Calculated properties

In experiments on CsCl (Pm-3m), the ionisation energy is 7.71 eV (photoelectric threshold). According to GGA-PBEsol, the rock-salt CsCl(1 1 0) surface (4.9 Å film) has an ionization potential of 5.70 eV. At the HSE06@PBE level, the orthorhombic Ge2Si(1 0 0) surface (space group Imma) (5.9 Å film, hydrogen-capped) shows an ionization potential of 5.00 eV. When MoO3 (Pnma) is measured, the ionisation energy is 9.5 eV. At the GGA-PBE level, an atomically thin sheet of MoO3-II (2 layers) shows an ionization potential of 8.45 eV. At the GGA-PBEsol level, the rhombohedral AuAgI2(11-20) surface (space group R3m) (9.1 Å film) (remark: doubtful: the cells may differ in a second way, such as a distortion that only some of them made, so their differences needn't come from the stated change) shows an ionization potential of 5.69 eV. At the HSE06@PBE level, an atomically thin sheet of GaS shows an ionization potential of 6.84 eV. At the GGA-PBE level, the rhombohedral TiSiC2(11-20) surface (space group R3m) (4.8 Å film) shows an ionization potential of 4.15 eV. At the GGA-PBE level, a (0001) thin film of MgTiO3 (about 9 Å thick, with Si for the outermost Ti) shows an ionization potential of 7.22 eV. At the PBE0@PBE level, an atomically thin sheet of monoclinic W3MoS8 (space group Cm) (2 layers) (remark: doubtful) shows an ionization potential of 5.80 eV. At the r2SCAN+D3(BJ) level, an atomically thin sheet of monoclinic InAlS3 (space group Cm) (3 layers) (remark: doubtful) shows an ionization potential of 6.83 eV. According to LDA, the (100) surface of Ga5NP3As (space group Imm2) (3.8 Å film) has an ionization potential of 5.23 eV. At the GGA-PBEsol level, the rhombohedral MgZn3O4(11-20) surface (space group R3m) (6.5 Å film) shows an ionization potential of 5.79 eV. At the GGA-PBEsol level, the (010) surface of In3AlGaP5 (space group Cm) (4.0 Å film) shows an ionization potential of 5.57 eV. According to GGA-PBEsol, the orthorhombic Si2CGe(1 0 0) surface (space group Pmn21) (8.5 Å film) has an ionization potential of 4.83 eV. In the lab, the (111) surface of Cu2O (Pn-3m) shows an ionisation energy of 5.78 eV ((111) face, 90 K, 6 eV laser photoemission). At the GGA-PBEsol level, the cubic Cu2O(1 1 1) surface (space group Pn-3m) (12.4 Å film) shows an ionization potential of 4.85 eV. According to GGA-PBEsol, the γ-SnF2(0 0 1) surface (8.2 Å film) has an ionization potential of 5.80 eV. According to PBE+D3(BJ), the (110) surface of chalcopyrite AgGaS2 (space group I-42d) (10.0 Å film) has an ionization potential of 5.82 eV. At the r²SCAN level, the trigonal CSi3(11-20) surface (space group P3m1) (6.7 Å film) shows an ionization potential of 4.85 eV. According to HSE06@PBE, the monoclinic PbSO3(0 1 0) surface (space group P21/m) (8.0 Å film) has an ionization potential of 6.79 eV. At the LDA level, the (110) surface of YScInN3 (space group I4mm) (4.7 Å film) shows an ionization potential of 3.95 eV. At the GGA-PBE level, a sheet of BiSbTe3 shows an ionization potential of 5.21 eV. According to GGA-PBEsol, the (010) surface of FeNiB2 (space group P21/m) (7.5 Å film) (remark: doubtful) has an ionization potential of 5.35 eV. Experiment gives WS2 (R3m) an ionisation energy of 5.74 eV (film, 1 layer). According to PBE+D3(BJ), an atomically thin sheet of 3R-WS2 (space group R3m) (4 layers) (remark: doubtful) has an ionization potential of 4.90 eV. At the HSE level, the trigonal Si3Ge2Sn(11-20) surface (space group P3m1) (4.0 Å film, hydrogen-capped) shows an ionization potential of 5.45 eV. According to PBE+D3(BJ), an atomically thin sheet of orthorhombic PbSn3O4 (space group Pmm2) (2 layers) (remark: doubtful) has an ionization potential of 4.93 eV. At the PBE+D3(BJ) level, an atomically thin sheet of hexagonal TiSSe (space group P63mc) (3 layers) (remark: doubtful) shows an ionization potential of 6.13 eV. According to PBE+D4, a (100) thin film of Al3N2As (about 10 Å thick (on the ordered crystal's own axes), with P for the outermost As) has an ionization potential of 5.27 eV. According to GGA-PBE, the rhombohedral InAlO3(11-20) surface (space group R3c) (7.7 Å film) has an ionization potential of 6.54 eV. At the r²SCAN level, the monoclinic In3GaTe2Se2(1 0 0) surface (space group C2) (12.2 Å film) (remark: doubtful: the cells may differ in a second way, such as a distortion that only some of them made, so their differences needn't come from the stated change) shows an ionization potential of 5.19 eV. At the HSE06@PBE level, the trigonal Cd2SSe(11-20) surface (space group P3m1) (4.2 Å film) shows an ionization potential of 6.62 eV. According to GGA-PBEsol, the trigonal In2GaPAs2(11-20) surface (space group P3m1) (8.4 Å film) has an ionization potential of 5.08 eV. According to r²SCAN, the cubic GeTe(1 0 0) surface (12.0 Å film) (remark: doubtful: the cells may differ in a second way, such as a distortion that only some of them made, so their differences needn't come from the stated change) has an ionization potential of 4.16 eV. According to r2SCAN+D4, an atomically thin sheet of monoclinic Bi2Sb2Se3Te3 (space group C2/m) (2 layers) has an ionization potential of 5.21 eV.